Calculations on ordered Sn1.5Ge0.5SiN4 [Pm] (+3% biaxial strain in (001), no Poisson relaxation) with DFT (PBEsol) yield an E_strained − E_unstrained of 20.28 meV per atom and an average in-plane stress (tensile positive) of 7.887 GPa.

With rev-vdW-DF2, we obtain for Sn6N [P-31c] a ρ_calc of 7.249 g/cm³, an average nearest-neighbor distance of 2.461 angstrom, a unit cell dimension a of 5.914 angstrom, a c lattice constant of 10.99 angstrom and an avg. NN distance at the N site (6 neighbors) of 2.461 angstrom.

Calculations on rock-salt gallium(III) nitride (+1.6% strain applied along the [111] axis) with PET-MAD-S 1.6+D3(BJ) (machine-learned potential) yield an average volume per atom of 9.4 Å³ per atom. Experiment gives unstrained GaN (P63mc) a volume of 11.52 Å³/atom (diffraction).

Calculations on InBNSb [Cm] with rev-vdW-DF2 yield an electronic density of states near the Fermi level (within about 0.2 eV) of 0.349 states/eV per atom and a Fermi-surface average of vF of 6.530 10⁵ m/s.

Calculations on CoRhAs [P-62m] with DFT (PBEsol) yield a magnetic moment per atom of 0.38 μB/atom.

With DFT-LDA, we obtain for hexagonal tungsten disilicide [P6222] (biaxially strained by +2% in the (11-20) plane) (remark: doubtful: the gap is so narrow that the bands may be crossed or inverted) a calculated lowest direct bandgap of 0.586 eV.

With PET-OMat-S (machine-learned potential), we obtain for zeta-dimanganese nitride (-1.2% strain applied along the [001] axis) an average volume per atom of 9.7 Å³ per atom.

Calculations on ordered In0.5Ga0.5P0.5As0.5 [Pmm2] with PW91 (remark: doubtful: the gap is so narrow that the bands may be crossed or inverted) yield a calculated lowest direct bandgap of 0.068 eV.

With r2SCAN meta-GGA, we obtain for ordered K0.5Li0.5TaO3 [R32] a calculated band gap of 3.03 eV.

With PBE+D3, we obtain for ordered Cd0.5Zn0.5Se [P-4m2] a total-energy difference E − E_Pmc21 of 4.17 meV per atom.

With HSE06@PBE, we obtain for ordered W0.5Mo0.5SSe [Pm] (biaxially strained by -4.5% in the (001) plane) a calculated lowest direct bandgap of 1.628 eV. As measured, W0.5Mo0.5SSe (alloy, P63/mmc) has an optical gap of 1.74 eV (nanostructure, UV-Vis absorbance).

With AM05, we obtain for a 2D sheet of VSeTe an E_vac − E_VBM of 5.18 eV.